## Fe4 Hf5 Pd1 [P4/mmm, tetragonal]
r²SCAN results
average volume per atom: 15.8 Å^3/atom

## ZrCo4Ge6 [I-42m]
r²SCAN+rVV10 results
average volume per atom: 14.5 Å^3/atom

## Ir1 Ru1 Se6 Y8 [Immm, orthorhombic]
GGA-PBEsol results
average volume per atom: 23.5 Å^3/atom

## YMn3Al2Ga2O12 [C2/m]
GGA-PBEsol results
remark: not the ground state
average volume per atom: 9.5 Å^3/atom

## filled β-Mn-type Mo<sub>3</sub>Pd<sub>2</sub>N
r²SCAN results
average volume per atom: 13.2 Å^3/atom
expt.: volume 13.20 Å³/atom (diffraction)

## Na1 Rh1 S2 [P-3m1, trigonal]
SevenNet-l3i5 (machine-learned potential) results
average volume per atom: 18.2 Å^3/atom

## Cd1 Cu2 S4 Si1 [Pmn2<sub>1</sub>, orthorhombic]
HSE results
average volume per atom: 19.5 Å^3/atom
expt.: volume 19.24 Å³/atom (diffraction)

## Hg2 Se3 Te2 Zn3 [R3m, rhombohedral]
Stillinger-Weber (force field) results
average volume per atom: 26.8 Å^3/atom

## Br1 F6 K1 [R-3m, rhombohedral]
HSE results
average volume per atom: 16.2 Å^3/atom

## TaTi2O6 [P42/mnm]
r²SCAN results
average volume per atom: 11.0 Å^3/atom

## Ba1 Ga2 Ir1 [R-3m, rhombohedral]
PET-MAD-S 1.6 (machine-learned potential) results
average volume per atom: 23.7 Å^3/atom

## Mo4 S5 Se2 Te1 [Pm, monoclinic]
r²SCAN+D3(BJ)-ATM+SOC results
average volume per atom: 19.9 Å^3/atom

## O4 Sb1 Sc1 [P2<sub>1</sub>/c, monoclinic]
r²SCAN results
average volume per atom: 11.9 Å^3/atom

## Mg2Zn3O5 [Imm2]
r²SCAN results
average volume per atom: 11.8 Å^3/atom

## Al1 Lu2 N1 Y1 [P4/mmm, tetragonal]
MACE-MPA-0 (machine-learned potential) results
average volume per atom: 20.6 Å^3/atom

## LaPdGeN [P4/nmm]
GGA-PBEsol results
average volume per atom: 17.1 Å^3/atom